Computed values

## MgHf4InN2 (#187)
r²SCAN+SOC results
cell volume per atom: 16.9 Å^3/atom

## ordered In1.5Al0.5Se3 (#146), -0.75% (0001) biaxial strain
r2SCAN results
calculated band gap: 0.25 eV

## Mg2CdZnO4 (#115)
WC results
calculated minimum direct energy gap: 1.314 eV

## NBT (NaBiTi2O6) (#44), same cell size and shape as NaBiHf2O6
DD-RSH-CAM+SOC results
calculated minimum direct energy gap: 5.229 eV
experiment: unstrained Na0.5Bi0.5TiO3 (alloy, R3c): optical gap 3.03 eV (ceramic, direct-gap Tauc plot, UV-visible Tauc plot)

## BaSrF2 (R-3m)
optB86b-vdW results
N(E) within ~0.2 eV of E_F: 0.288 states/eV per atom
average electron speed at the Fermi level: 2.555 10⁵ m/s

## FeC2N2S2 (#2)
rVV10 results
cell volume per atom: 15.6 Å^3/atom
experiment: FeC2N2S2 (C2/m): volume 16.92 Å³/atom (10 K, diffraction)

## Al2Ti4O11 (#2)
SevenNet-l3i5+D3(BJ) (machine-learned potential) results
formation enthalpy: -2.91 eV/atom

## WMo2S2Se4 (#8), under uniaxial strain of +1.2% in the [010] direction
GFN1-xTB (tight binding) results
E_strained − E_unstrained: 1.190 meV/atom
longitudinal stress in uniaxial tension (+) or compression (−): 1.678 GPa

## HfCoCuSi2 (#119), same cell size and shape as HfRhCuSi2
HSE06 results
N(E) within ~0.2 eV of E_F: 0.465 states/eV per atom

## W2Al (#140)
HSE06 results
N(E) within ~0.4 eV of E_F: 0.403 states/eV per atom

## Pb2SnSSe2 (#44)
TM results
cell volume per atom: 27.1 Å^3/atom

## TiZr2Ru (#139)
PET-MAD-S 1.6 (machine-learned potential) results
B_0: 107 GPa

## InGeO3 (#162)
LDA results
m_h* (harmonic average over directions): 0.798 m_0

## VAu (#51)
HSE06 results
lowest Γ-point phonon frequency excluding acoustic modes (imaginary reported as negative): 67.59 1/cm

## ZrNbAl4 (#191)
r2SCAN results
ρ: 4.736 g cm⁻³
average distance from each atom to its closest neighbor: 2.696 Å
lattice constant a: 4.434 Å
lattice constant c: 6.014 Å
average distance d_avg from Nb to the 14 nearest atoms: 2.939 Å
average distance d_avg from Zr to the 14 nearest atoms: 3.011 Å

## MgLa2SiO6 (I4/m)
SevenNet-0 (machine-learned potential) results
cell volume per atom: 11.4 Å^3/atom